{"compound": "rhombohedral VCl3", "space_group": "R-3, rhombohedral", "method": "revPBE+D3", "V/N [Å³ per atom]": 21, "measured": "volume = 22.62 Å³/atom (diffraction)"}